We ran r2SCAN+U+rVV10 fit to orders, Monte Carlo on orthorhombic MoVRbF6 (Pmmm, orthorhombic) and found that its T_N from exchange constants fitted to spin-configuration energies is 177 K.
We ran r2SCAN+U+rVV10 fit to orders, Monte Carlo on tetragonal NiZnO2 (P4/mmm, tetragonal) and found that its T_N from exchange constants fitted to spin-configuration energies is 309 K.
When orthorhombic MnLi2Se2 (Fdd2, orthorhombic) (transition: Néel) is calculated with r2SCAN+rVV10 fit to orders, Monte Carlo, the T_N from exchange constants fitted to spin-configuration energies is 227 K.
We ran r2SCAN+U fit to orders, Monte Carlo on orthorhombic Co2SrO4 (Ama2, orthorhombic) (transition: Néel) and found that its T_N from exchange constants fitted to spin-configuration energies is 647 K.
When tetragonal MnLu2O2I4 (P-4m2, tetragonal) (transition: Néel) is calculated with r2SCAN+rVV10 fit to orders, Monte Carlo, the T_N from exchange constants fitted to spin-configuration energies is 141 K.
When beta-sodium ferrite (transition: Néel) is calculated with r2SCAN+rVV10 fit to orders, Monte Carlo, the T_N from exchange constants fitted to spin-configuration energies is 1040 K. Measurements on it find a Néel temperature of 723 K (β, orthorhombic).
When monoclinic Mn5O8 (C2/m, monoclinic) (transition: Néel) is calculated with r2SCAN+U fit to orders, Monte Carlo, the T_N from exchange constants fitted to spin-configuration energies is 85 K. In experiments on it, the Néel temperature is 136 K (roughly).
When HeFe2F6 (Fm-3m) is calculated with r2SCAN+U fit to orders, Monte Carlo, the T_N from exchange constants fitted to spin-configuration energies is 462 K.